Simulation summary

zinc-blende AlP [F-43m], (110) surface, 15.6 Å film by DFT-PBE => ionization energy 5.72 eV
NaCuSe [Cmme], neutral Se interstitial (Seᵢ), +0.8% biaxial (110) strain, 24-atom supercell, elemental reference states by DFT-PBE => formation energy E_f 1.32 eV
RbNaClI [P4mm] by SCAN => calculated band gap 4.27 eV
GeSiO₄ [Cmmm], (010) slab, 9.2 Å slab by DFT-PBEsol => avg. NN distance rNN 1.801 Å, extent of the slab's atomic coordinates along the surface normal 8.434 Å, minimum interatomic distance 1.705 Å
Pt₄S₃Se₅ [P3m1], Sb substitutional on Pt (Sb_{Pt}) (site 4 of 4), 1 out of 12 by GFN1-xTB (tight binding) => density of states N(E) averaged over approximately EF ± 0.4 eV 0.434 states/eV per atom
InAl₂N₃, slab model of the (112̄0) surface, thickness ≈ 10 Å, indices referred to the ordered cell, Ga substituted for the outermost In by DFT-PBE => avg. NN distance rNN 1.902 Å, height difference Δz between the highest and lowest atoms 8.581 Å, distance from a substituted site to the nearest host atom in the film 1.870 Å
Zn₃SeTe₂ [I4̄m2], neutral missing Te atom (v_{Te}), 30-atom supercell, elemental reference states by PBEsol+D3(BJ) (remark: doubtful: it includes the strain energy of another functional's geometry) => formation energy E_f 3.20 eV
KRbWCl6 [F-43m] by PET-MAD-S 1.6 (machine-learned potential) => formation enthalpy -1.58 eV atom⁻¹
Zr2ScN3 [Immm] by WC (remark: doubtful: it includes the strain energy of another functional's geometry) => formation enthalpy -2.04 eV atom⁻¹
Y₆ScGaN₈ [C2/m] by DFT (r2SCAN) => a 22.03 Å, unit-cell edge length b 3.369 Å, lattice constant c 5.906 Å
beta-LiPb by DFT-PBE => a 3.562 Å, calculated density 7.868 g/cc, avg. NN distance rNN 3.085 Å, minimum interatomic distance 3.085 Å [measured: a = 3.529 Å (β, CsCl type, high-temperature phase)]
Hg₃Bi₂S₂Cl₈ [C2/m] by r2SCAN+D3(BJ) => formation enthalpy -0.94 eV atom⁻¹
tantalum pentoxide [Pbam], W substitutional on Ta (W_{Ta}), 1 out of 8 by DFT-PBEsol => substitutional energy 3.39 eV
CsAgF3 perovskite [I4/mcm] by SCAN => density of states N(E) averaged over approximately EF ± 0.4 eV 0.239 states/eV per atom
CdZnTe₂ [P3m1], In substitutional on Cd (In_{Cd}) (site 1 of 2), 1 out of 8 by DFT-PBEsol (remark: doubtful) => M_tot per cell 0.449 Bohr magnetons, largest local magnetic moment (spin contribution) 0.091 Bohr magnetons
cubic zirconium nitride by r2SCAN+D3(BJ)-ATM => atomic volume 12.0 Å3/atom [measured: volume 11.99 Å³/atom (diffraction)]